Sr2HfZrO6 [P21/c] was studied in MACE-MPA-0 (machine-learned potential), where its volume equals 14 Å³/atom.

tetragonal Y2RhZn [P4/mmm] (+3% biaxial strain in the (001) plane, other dimensions held) was studied in PBE, where its mean distance to the nearest neighbour equals 3.070 Å, its shortest distance from Y to its first shell of neighbours equals 3.043 Å and its longest distance from Y to its first shell of neighbours equals 3.692 Å.

Within PBE+D3, orthorhombic SrIn2Al2 [Imm2] is found to have a calculated band gap of 0.0 eV.

Within SevenNet-l3i5 (machine-learned potential), rock-salt indium(III) antimonide (+1.5% biaxial strain in the (001) plane, other dimensions held) is found to have an energy relative to the unstrained cell of 4.583 meV/atom and a mean in-plane stress, positive in tension of 1.622 GPa.

Within PBE, tetragonal BaSrZr2O6 [P4/mmm] (at 6 GPa) is found to have a mean electron effective mass of 0.49 m_e.

Within SevenNet-l3i5 (machine-learned potential), Pb2TiNbO6 [P4/mmm] is found to have a volume of 13 Å³/atom.

hexagonal Y5Sb3 [P6_3/mcm] was studied in PBEsol, where its formation energy equals -1.0 eV/atom. As measured, it has a formation enthalpy of -888.4 kJ/mol (powder, high-temperature direct synthesis calorimetry).

moissanite-6H (carborundum) (started as P63mc (form 1)) was studied in WC (remark: doubtful: it includes the strain energy of another functional's geometry), where its formation energy equals -0.3 eV/atom. When it is measured, the formation enthalpy is -65.2 kJ/mol (6H, 298 K).

Within PW91, trigonal HfMoN2 [P-3m1] (-3% biaxial strain in the (10-10) plane, other dimensions held) is found to have a density of states within about 0.2 eV of the Fermi level of 0.284 states/eV per atom.

tetragonal lithium indium ditelluride [P-4m2] was studied in rev-vdW-DF2, where its mean electron effective mass equals 0.12 m_e.

Within PBEsol, InSc3O6 [Pm] (remark: doubtful: it includes the strain energy of another functional's geometry) is found to have a formation energy of -3.0 eV/atom.

Within r2SCAN, monoclinic CoNi3Si4 [Pm] (remark: doubtful: it includes the strain energy of another functional's geometry) is found to have a formation energy of -0.5 eV/atom.

Within PBE, tetragonal Cs2Pb2Cl3Br3 [P-4m2] is found to have a density of 4.202 g/cm³, a mean distance to the nearest neighbour of 3.152 Å, a lattice constant a of 5.879 Å, a lattice constant c of 11.74 Å and a mean distance from the Pb site to its 6 nearest neighbours of 2.938 Å.

Within HSE06@PBE, monoclinic Ga3Al4PAs6 [Cm] (+1% biaxial strain in the (100) plane) is found to have a calculated smallest direct gap of 1.726 eV.

rhombohedral IrCu [R-3m] was studied in PBEsol, where its density of states within about 0.2 eV of the Fermi level equals 1.111 states/eV per atom, its mean Fermi velocity equals 3.857 10⁵ m/s and its energy relative to the C2/m structure equals -373.7 meV/atom.

Within PBEsol, tetragonal BST 50/50 [P4/mmm] (-1.5% uniaxial strain along [001]) is found to have an energy relative to the unstrained cell of 2.627 meV/atom and a uniaxial stress, positive in tension of -4.469 GPa.